{"compound": "Na2MnF4", "space_group": "I4/mmm", "method": "DFT-PBEsol", "crystal density [g cm⁻³]": 2.941, "mean nearest-neighbor separation [Å]": 2.083, "cell length a [Å]": 4.111, "cell parameter along the c axis [Å]": 11.82, "average distance from the Na site to its 9 nearest neighbors [Å]": 2.727}
{"compound": "ZrTiSe4", "space_group": "Pmmn", "method": "DFT-PBE", "crystal density [g cm⁻³]": 4.378, "mean nearest-neighbor separation [Å]": 2.557, "cell length a [Å]": 3.694, "unit cell dimension b [Å]": 5.246, "average distance from the Se site to its 2 nearest neighbors [Å]": 2.587}
{"compound": "InS", "space_group": "R3m", "method": "PBE+D3(BJ)", "crystal density [g cm⁻³]": 4.657, "mean nearest-neighbor separation [Å]": 2.533, "cell length a [Å]": 3.880, "cell parameter along the c axis [Å]": 24.10, "average distance from the S site to its 3 nearest neighbors [Å]": 2.533, "measured": "InS (orthorhombic, Pnnm): density 5.2 g/cm³ (298 K)"}
{"compound": "In4PAs3", "space_group": "Pc", "method": "DFT (LDA)", "crystal density [g cm⁻³]": 5.594, "mean nearest-neighbor separation [Å]": 2.562, "cell length a [Å]": 7.303, "unit cell dimension b [Å]": 8.446, "cell parameter along the c axis [Å]": 7.295, "β (conventional cell) [°]": 109.4}
{"compound": "SnMoSe4", "space_group": "P2/m", "method": "rev-vdW-DF2", "crystal density [g cm⁻³]": 6.253, "mean nearest-neighbor separation [Å]": 2.580, "cell length a [Å]": 5.727, "unit cell dimension b [Å]": 3.561, "cell parameter along the c axis [Å]": 6.918, "β (conventional cell) [°]": 92.97}
{"compound": "YbGeBiCl", "space_group": "R3m", "method": "rev-vdW-DF2", "crystal density [g cm⁻³]": 7.083, "mean nearest-neighbor separation [Å]": 2.786, "cell length a [Å]": 4.238, "cell parameter along the c axis [Å]": 22.16, "average distance from the Bi site to its 6 nearest neighbors [Å]": 3.031}
{"compound": "SrCd2As2", "space_group": "P-3m1", "method": "DFT-PBEsol", "crystal density [g cm⁻³]": 6.121, "mean nearest-neighbor separation [Å]": 2.797, "cell length a [Å]": 4.441, "cell parameter along the c axis [Å]": 7.343, "average distance from the As site to its 7 nearest neighbors [Å]": 2.912, "measured": "a = 4.46, c = 7.42 Å"}
{"compound": "HgAgBr2", "space_group": "R3m", "method": "DFT-PBEsol", "crystal density [g cm⁻³]": 5.927, "mean nearest-neighbor separation [Å]": 2.713, "cell length a [Å]": 4.428, "cell parameter along the c axis [Å]": 23.18, "average distance from the Hg site to its 4 nearest neighbors [Å]": 2.898}
{"compound": "SbNbO4", "space_group": "Cmmm", "method": "DFT (LDA)", "crystal density [g cm⁻³]": 5.940, "mean nearest-neighbor separation [Å]": 2.014, "cell length a [Å]": 6.966, "unit cell dimension b [Å]": 7.068, "cell parameter along the c axis [Å]": 3.164, "average distance from the O site to its 3 nearest neighbors [Å]": 2.114, "measured": "SbNbO4 (stibiocolumbite, Pna21): density 5.68 g/cm³"}
{"compound": "AuCu3-type YIn3", "space_group": "Pm-3m", "method": "DFT-PBEsol", "crystal density [g cm⁻³]": 7.553, "mean nearest-neighbor separation [Å]": 3.230, "cell length a [Å]": 4.567, "average distance from the Y site to its 12 nearest neighbors [Å]": 3.230, "measured": "a = 4.6 Å (diffraction)"}
{"compound": "VN", "space_group": "P63/mmc", "system": "started as NiAs type", "method": "DFT-PBE", "crystal density [g cm⁻³]": 6.195, "mean nearest-neighbor separation [Å]": 2.070, "cell length a [Å]": 2.753, "cell parameter along the c axis [Å]": 5.304, "minimum distance from V to any other atom [Å]": 2.070, "measured": "VN (B1 rock-salt, Fm-3m): density 6.102 g/cm³ (calculated from X-ray lattice constant)"}
{"compound": "CuCd2GaTe4", "space_group": "Cm", "method": "DFT-PBE", "crystal density [g cm⁻³]": 5.634, "mean nearest-neighbor separation [Å]": 2.684, "cell length a [Å]": 14.98, "unit cell dimension b [Å]": 4.485, "cell parameter along the c axis [Å]": 7.737, "β (conventional cell) [°]": 99.88}
{"compound": "ZrSiO4", "space_group": "Pmc21", "method": "DFT-PBEsol", "crystal density [g cm⁻³]": 2.966, "mean nearest-neighbor separation [Å]": 1.752, "cell length a [Å]": 5.960, "unit cell dimension b [Å]": 8.239, "cell parameter along the c axis [Å]": 4.180, "average distance from the Zr site to its 4 nearest neighbors [Å]": 2.021, "measured": "ZrSiO4 (zircon, I41/amd): density 4.7 g/cm³ (298 K)"}
{"compound": "NbZrC", "space_group": "P3m1", "method": "DFT-PBE", "crystal density [g cm⁻³]": 7.018, "mean nearest-neighbor separation [Å]": 2.236, "cell length a [Å]": 3.213, "cell parameter along the c axis [Å]": 5.192, "average distance from the Zr site to its 3 nearest neighbors [Å]": 2.304}
{"compound": "Ag6GaSb", "space_group": "P-6m2", "method": "DFT-PBE", "crystal density [g cm⁻³]": 9.260, "mean nearest-neighbor separation [Å]": 2.947, "cell length a [Å]": 5.993, "cell parameter along the c axis [Å]": 4.835, "average distance from the Ag site to its 12 nearest neighbors [Å]": 2.984}
{"compound": "Zn6As3P", "space_group": "R-3m", "method": "DFT-PBEsol", "crystal density [g cm⁻³]": 5.560, "mean nearest-neighbor separation [Å]": 2.464, "cell length a [Å]": 8.117, "cell parameter along the c axis [Å]": 10.18, "average distance from the Zn site to its 4 nearest neighbors [Å]": 2.506}